DFT results

GGA-PBEsol gives TaP (P-6m2) (at the lattice parameters of MoP) a mean distance to the nearest neighbour of 2.439 Å and a mean distance from the Ta site to its 6 nearest neighbours of 2.439 Å. GGA-PBEsol gives delafossite CuAlO2 (R-3m) (-0.5% biaxial strain in the (0001) plane) (remark: doubtful) a lattice thermal conductivity along the c axis at 300 K of 75.97 W/(m K). In the lab, unstrained CuAlO2 (delafossite, R-3m) shows a thermal conductivity of 3.5 W/(m K) (298 K, bulk material). GGA-PBE gives rock-salt LaTe (Fm-3m) (at 1.5 GPa) a volume of 33.2 Å³/atom. When LaTe (Fm-3m) at ambient pressure is measured, the volume is 32.91 Å³/atom (diffraction). GGA-PBEsol predicts that RuWN (P4/nmm) has a formation energy of -0.14 eV/atom. PET-OMAD-S (machine-learned potential) predicts that defect chalcopyrite In2CdTe4 has a shear modulus (Hill average) of 13.63 GPa, a Young's modulus (Hill average) of 34.54 GPa, an elastic constant C11 of 35.44 GPa, an elastic constant C12 of 18.36 GPa, an elastic constant C13 of 19.85 GPa and an elastic constant C33 of 35.71 GPa. GGA-PBEsol predicts that δ-NbH2 has a density of states within about 0.2 eV of the Fermi level of 0.321 states/eV per atom, a mean Fermi velocity of 5.572 10⁵ m/s, a Drude plasma energy (mean over directions) of 6.039 eV and a resistivity times mean free path, ρλ (mean over directions) of 8.060 10⁻¹⁶ Ω m². PBE+D3(BJ) gives ordered Ga0.25Al0.75N (P-4m2) a volume of 10.7 Å³/atom. WC predicts that half-Heusler CoTiSb (F-43m) (-1.2% biaxial strain parallel to (001)) has an energy relative to the unstrained cell of 5.241 meV/atom and a mean in-plane stress, positive in tension of -3.985 GPa.